Formula & Symmetry & System & Functional & Remark & Result & experimental value \\
\hline
AlAg$_2$BSe$_4$ & I$\bar{4}$, no. 82 & - & Boltzmann equation in r²SCAN & - & directionally averaged lattice thermal conductivity κ$_L$ at 300 K from the r2SCAN phonon BTE 0.73 W/(m K); smallest eigenvalue of the κ$_L$ tensor at 300 K (r2SCAN-BTE) 0.61 W/(m K); r2SCAN Boltzmann-transport lattice thermal conductivity anisotropy (highest/lowest direction) at 300 K 1.31; r2SCAN BTE mode-averaged phonon linewidth normalized by frequency at 300 K 4.67 %; proportion of κ$_L$ due to wave-like phonon tunnelling at 300 K (Boltzmann equation, r2SCAN) 22.06 % & - \\
Pb$_2$Si$_3$O$_{12}$Te$_2$ & P2$_1$3, no. 198 & temperature: 300 & Boltzmann equation in r²SCAN & - & directionally averaged lattice thermal conductivity κ$_L$ at 300 K from the r2SCAN phonon BTE 1.64 W/(m K); smallest eigenvalue of the κ$_L$ tensor at 300 K (r2SCAN-BTE) 1.64 W/(m K); r2SCAN Boltzmann-transport lattice thermal conductivity anisotropy (highest/lowest direction) at 300 K 1.00; average frequency-normalised phonon broadening at 300 K at the r2SCAN level 2.9 %; proportion of κ$_L$ due to wave-like phonon tunnelling at 300 K (Boltzmann equation, r2SCAN) 28.55 % & - \\
AuCu$_2$Y$_3$Te$_6$ & P31m, no. 157 & temperature: 300 & Boltzmann equation in r²SCAN & - & directionally averaged lattice thermal conductivity κ$_L$ at 300 K from the r2SCAN phonon BTE 1.01 W/(m K); smallest eigenvalue of the κ$_L$ tensor at 300 K (r2SCAN-BTE) 0.88 W/(m K); r2SCAN Boltzmann-transport lattice thermal conductivity anisotropy (highest/lowest direction) at 300 K 1.22; r2SCAN BTE mode-averaged phonon linewidth normalized by frequency at 300 K 4.20 %; proportion of κ$_L$ due to wave-like phonon tunnelling at 300 K (Boltzmann equation, r2SCAN) 16.41 % & - \\
InAlO3 & P63/mmc & temperature: 300 & Boltzmann equation in r²SCAN & - & directionally averaged lattice thermal conductivity κ$_L$ at 300 K from the r2SCAN phonon BTE 28.88 W/(m K); lowest directional κ$_L$ at 300 K (r2SCAN) 26.3 W/(m K); r2SCAN Boltzmann-transport lattice thermal conductivity anisotropy (highest/lowest direction) at 300 K 1.15; r2SCAN BTE mode-averaged phonon linewidth normalized by frequency at 300 K 1.04 %; proportion of κ$_L$ due to wave-like phonon tunnelling at 300 K (Boltzmann equation, r2SCAN) 0.96 % & - \\
ordered Hg$_{0.25}$Cd$_{0.75}$Se & Pmn2$_1$, no. 31 & temperature: 300 & Boltzmann equation in r²SCAN+rVV10 & - & directionally averaged lattice thermal conductivity κ$_L$ at 300 K from the r2SCAN phonon BTE 1.09 W/(m K); smallest eigenvalue of the κ$_L$ tensor at 300 K (r2SCAN-BTE) 0.94 W/(m K); r2SCAN Boltzmann-transport lattice thermal conductivity anisotropy (highest/lowest direction) at 300 K 1.31; mean relative phonon linewidth at 300 K (dispersion-corrected r2SCAN) 3.3 %; proportion of κ$_L$ due to wave-like phonon tunnelling at 300 K (Boltzmann equation, r2SCAN) 10.99 % & - \\
ordered NaInSb$_{3.5}$As$_{0.5}$ & P2$_1$/m, no. 11 & temperature: 300 & Boltzmann equation in r²SCAN & - & directionally averaged lattice thermal conductivity κ$_L$ at 300 K from the r2SCAN phonon BTE 0.76 W/(m K); smallest eigenvalue of the κ$_L$ tensor at 300 K (r2SCAN-BTE) 0.37 W/(m K); r2SCAN Boltzmann-transport lattice thermal conductivity anisotropy (highest/lowest direction) at 300 K 4.09; r2SCAN BTE mode-averaged phonon linewidth normalized by frequency at 300 K 4.72 %; proportion of κ$_L$ due to wave-like phonon tunnelling at 300 K (Boltzmann equation, r2SCAN) 16.51 % & - \\
beta-Y$_2$Si$_2$O$_7$ & C2/m, no. 12 & temperature: 300 & Boltzmann equation in r²SCAN & - & directionally averaged lattice thermal conductivity κ$_L$ at 300 K from the r2SCAN phonon BTE 8.29 W/(m K); smallest eigenvalue of the κ$_L$ tensor at 300 K (r2SCAN-BTE) 6.34 W/(m K); r2SCAN Boltzmann-transport lattice thermal conductivity anisotropy (highest/lowest direction) at 300 K 1.70; r2SCAN BTE mode-averaged phonon linewidth normalized by frequency at 300 K 1.73 %; proportion of κ$_L$ due to wave-like phonon tunnelling at 300 K (Boltzmann equation, r2SCAN) 3.49 % & thermal conductivity = 6.5 W/(m K) (polycrystal, 295 K, TDTR on single grains) \\
B1 MgO & - & temperature: 300 & Boltzmann equation in r²SCAN+rVV10 & - & directionally averaged lattice thermal conductivity κ$_L$ at 300 K from the r2SCAN phonon BTE 62.66 W/(m K); smallest principal value of the lattice thermal conductivity tensor at 300 K from r²SCAN with van der Waals interactions 62.7 W/(m K); r2SCAN Boltzmann-transport lattice thermal conductivity anisotropy (highest/lowest direction) at 300 K 1.00; r2SCAN BTE mode-averaged phonon linewidth normalized by frequency at 300 K 0.66 %; proportion of κ$_L$ due to wave-like phonon tunnelling at 300 K (Boltzmann equation, r2SCAN) 0.35 % & thermal conductivity = 36 W/(m K) (filler material) \\
ordered W$_{0.5}$Mo$_{0.5}$Te$_2$ & P$\bar{6}$m2, no. 187 & temperature: 300 & Boltzmann equation in r²SCAN+rVV10 & relaxed again to a c axis 7% shorter than its try's & directionally averaged lattice thermal conductivity κ$_L$ at 300 K from the r2SCAN phonon BTE 17.58 W/(m K); smallest eigenvalue of the κ$_L$ tensor at 300 K (r2SCAN-BTE) 1.70 W/(m K); r2SCAN Boltzmann-transport lattice thermal conductivity anisotropy (highest/lowest direction) at 300 K 15.01; r2SCAN BTE mode-averaged phonon linewidth normalized by frequency at 300 K 0.40 %; proportion of κ$_L$ due to wave-like phonon tunnelling at 300 K (Boltzmann equation, r2SCAN) 0.00 % & - \\
Ga$_2$Si$_2$O$_7$ & C2/c, no. 15 & temperature: 300 & Boltzmann equation in r²SCAN & - & directionally averaged lattice thermal conductivity κ$_L$ at 300 K from the r2SCAN phonon BTE 12.40 W/(m K); r2SCAN BTE mode-averaged phonon linewidth normalized by frequency at 300 K 1.24 %; proportion of κ$_L$ due to wave-like phonon tunnelling at 300 K (Boltzmann equation, r2SCAN) 3.12 % & - \\
kesterite SnCdAg$_2$S$_4$ & - & temperature: 300 & Boltzmann equation in r²SCAN+rVV10 & - & directionally averaged lattice thermal conductivity κ$_L$ at 300 K from the r2SCAN phonon BTE 0.48 W/(m K); smallest eigenvalue of the κ$_L$ tensor at 300 K (r2SCAN-BTE) 0.45 W/(m K); r2SCAN Boltzmann-transport lattice thermal conductivity anisotropy (highest/lowest direction) at 300 K 1.13; mean relative phonon linewidth at 300 K (dispersion-corrected r2SCAN) 5.5 %; proportion of κ$_L$ due to wave-like phonon tunnelling at 300 K (Boltzmann equation, r2SCAN) 26.51 % & - \\
Ba2HgS3 & Pnma & temperature: 300 & Boltzmann equation in r²SCAN & - & directionally averaged lattice thermal conductivity κ$_L$ at 300 K from the r2SCAN phonon BTE 1.14 W/(m K); smallest eigenvalue of the κ$_L$ tensor at 300 K (r2SCAN-BTE) 0.88 W/(m K); r2SCAN Boltzmann-transport lattice thermal conductivity anisotropy (highest/lowest direction) at 300 K 1.71; average frequency-normalised phonon broadening at 300 K at the r2SCAN level 4.3 %; wave-like tunneling fraction of the lattice thermal conductivity at 300 K calculated with r2SCAN 13 % & - \\
KBa2GaO4 & Pnma & temperature: 300 & Boltzmann equation in r²SCAN & - & directionally averaged lattice thermal conductivity κ$_L$ at 300 K from the r2SCAN phonon BTE 1.44 W/(m K); smallest eigenvalue of the κ$_L$ tensor at 300 K (r2SCAN-BTE) 1.34 W/(m K); r2SCAN Boltzmann-transport lattice thermal conductivity anisotropy (highest/lowest direction) at 300 K 1.14; average frequency-normalised phonon broadening at 300 K at the r2SCAN level 4.9 % & - \\
BeSiN$_2$ & P$\bar{4}$m2, no. 115 & temperature: 300, grain: 20 & Boltzmann equation in r²SCAN & - & directionally averaged lattice thermal conductivity κ$_L$ at 300 K from the r2SCAN phonon BTE 271.58 W/(m K); smallest eigenvalue of the κ$_L$ tensor at 300 K (r2SCAN-BTE) 173.15 W/(m K); r2SCAN Boltzmann-transport lattice thermal conductivity anisotropy (highest/lowest direction) at 300 K 1.85; r2SCAN BTE mode-averaged phonon linewidth normalized by frequency at 300 K 0.13 %; proportion of κ$_L$ due to wave-like phonon tunnelling at 300 K (Boltzmann equation, r2SCAN) 0.03 %; mean phonon thermal conductivity κ$_{ph}$ at 300 K and 20 nm grain size calculated with the r2SCAN functional 38.3 W/(m K) & - \\
MnRaO$_3$ & P6$_3$/mmc, no. 194 & temperature: 300 & Boltzmann equation in r²SCAN & without scattering by spins & directionally averaged lattice thermal conductivity κ$_L$ at 300 K from the r2SCAN phonon BTE 17.74 W/(m K); lowest directional κ$_L$ at 300 K (r2SCAN) 3.15 W/(m K); r2SCAN anisotropy ratio (max/min) of the lattice thermal conductivity κ$_L$ at 300 K 14.9 & - \\
Bi2OSe2 & P4/nmm & temperature: 300 & Boltzmann equation in r²SCAN+rVV10 & - & directionally averaged lattice thermal conductivity κ$_L$ at 300 K from the r2SCAN phonon BTE 1.76 W/(m K); r2SCAN BTE mode-averaged phonon linewidth normalized by frequency at 300 K 5.92 %; proportion of κ$_L$ due to wave-like phonon tunnelling at 300 K (Boltzmann equation, r2SCAN) 10.82 % & - \\
ZnSr$_2$As$_2$ & Ibam, no. 72 & temperature: 300 & Boltzmann equation in r²SCAN+rVV10 & - & directionally averaged lattice thermal conductivity κ$_L$ at 300 K from the r2SCAN phonon BTE 2.20 W/(m K); smallest eigenvalue of the κ$_L$ tensor at 300 K (r2SCAN-BTE) 1.95 W/(m K); r2SCAN Boltzmann-transport lattice thermal conductivity anisotropy (highest/lowest direction) at 300 K 1.28; r2SCAN BTE mode-averaged phonon linewidth normalized by frequency at 300 K 1.89 %; proportion of κ$_L$ due to wave-like phonon tunnelling at 300 K (Boltzmann equation, r2SCAN) 7.52 % & - \\
AlSbO4 & Cmmm & temperature: 300 & Boltzmann equation in r²SCAN & - & directionally averaged lattice thermal conductivity κ$_L$ at 300 K from the r2SCAN phonon BTE 44.94 W/(m K); smallest eigenvalue of the κ$_L$ tensor at 300 K (r2SCAN-BTE) 28.49 W/(m K); r2SCAN Boltzmann-transport lattice thermal conductivity anisotropy (highest/lowest direction) at 300 K 2.06; r2SCAN BTE mode-averaged phonon linewidth normalized by frequency at 300 K 0.75 %; proportion of κ$_L$ due to wave-like phonon tunnelling at 300 K (Boltzmann equation, r2SCAN) 0.61 % & - \\
Nb$_7$LaO$_{19}$ & P1, no. 1 & temperature: 300 & Boltzmann equation in r²SCAN & - & directionally averaged lattice thermal conductivity κ$_L$ at 300 K from the r2SCAN phonon BTE 2.68 W/(m K); lowest directional κ$_L$ at 300 K (r2SCAN) 1.68 W/(m K); r2SCAN anisotropy ratio (max/min) of the lattice thermal conductivity κ$_L$ at 300 K 2.4; average frequency-normalised phonon broadening at 300 K at the r2SCAN level 3.5 %; proportion of κ$_L$ due to wave-like phonon tunnelling at 300 K (Boltzmann equation, r2SCAN) 29.17 % & - \\
ordered GeTe$_{0.75}$Se$_{0.25}$ & R3m, no. 160 & temperature: 300 & Boltzmann equation in r²SCAN+rVV10 & - & directionally averaged lattice thermal conductivity κ$_L$ at 300 K from the r2SCAN phonon BTE 2.10 W/(m K); smallest eigenvalue of the κ$_L$ tensor at 300 K (r2SCAN-BTE) 1.18 W/(m K); r2SCAN Boltzmann-transport lattice thermal conductivity anisotropy (highest/lowest direction) at 300 K 2.17; r2SCAN BTE mode-averaged phonon linewidth normalized by frequency at 300 K 2.61 %; proportion of κ$_L$ due to wave-like phonon tunnelling at 300 K (Boltzmann equation, r2SCAN) 12.09 % & - \\
Mo$_2$OsTe$_4$ & P$\bar{1}$, no. 2 & temperature: 300, grain: 20 & Boltzmann equation in r²SCAN+rVV10 & - & directionally averaged lattice thermal conductivity κ$_L$ at 300 K from the r2SCAN phonon BTE 7.48 W/(m K); smallest eigenvalue of the κ$_L$ tensor at 300 K (r2SCAN-BTE) 7.02 W/(m K); r2SCAN Boltzmann-transport lattice thermal conductivity anisotropy (highest/lowest direction) at 300 K 1.12; r2SCAN BTE mode-averaged phonon linewidth normalized by frequency at 300 K 0.63 %; proportion of κ$_L$ due to wave-like phonon tunnelling at 300 K (Boltzmann equation, r2SCAN) 0.62 %; r2SCAN-BTE mean phonon thermal conductivity κ$_{ph}$ at 300 K with 20 nm grains 1.31 W/(m K) & - \\
WMoS4 & P-6m2 & temperature: 300 & Boltzmann equation in r²SCAN+rVV10 & - & directionally averaged lattice thermal conductivity κ$_L$ at 300 K from the r2SCAN phonon BTE 95.80 W/(m K); smallest eigenvalue of the κ$_L$ tensor at 300 K (r2SCAN-BTE) 1.76 W/(m K); r2SCAN+rVV10 anisotropy ratio (max/min) of the lattice thermal conductivity at 300 K 81.3; mean relative phonon linewidth at 300 K (dispersion-corrected r2SCAN) 0.2 %; proportion of κ$_L$ due to wave-like phonon tunnelling at 300 K (Boltzmann equation, r2SCAN) 0.04 % & - \\
AlSi$_4$C$_4$N & R3m, no. 160 & temperature: 300, grain: 20 & Boltzmann equation in r²SCAN+rVV10 & - & directionally averaged lattice thermal conductivity κ$_L$ at 300 K from the r2SCAN phonon BTE 260.84 W/(m K); smallest eigenvalue of the κ$_L$ tensor at 300 K (r2SCAN-BTE) 204.17 W/(m K); r2SCAN Boltzmann-transport lattice thermal conductivity anisotropy (highest/lowest direction) at 300 K 1.42; r2SCAN BTE mode-averaged phonon linewidth normalized by frequency at 300 K 0.15 %; direction-averaged lattice thermal conductivity κ$_L$ for 20 nm grains at 300 K from dispersion-corrected r2SCAN 29.44 W/(m K) & - \\
trirutile-type Al$_2$TeO$_6$ & - & temperature: 300 & Boltzmann equation in r²SCAN & - & directionally averaged lattice thermal conductivity κ$_L$ at 300 K from the r2SCAN phonon BTE 32.72 W/(m K); smallest eigenvalue of the κ$_L$ tensor at 300 K (r2SCAN-BTE) 31.06 W/(m K); r2SCAN Boltzmann-transport lattice thermal conductivity anisotropy (highest/lowest direction) at 300 K 1.16; r2SCAN BTE mode-averaged phonon linewidth normalized by frequency at 300 K 0.61 %; proportion of κ$_L$ due to wave-like phonon tunnelling at 300 K (Boltzmann equation, r2SCAN) 1.21 % & - \\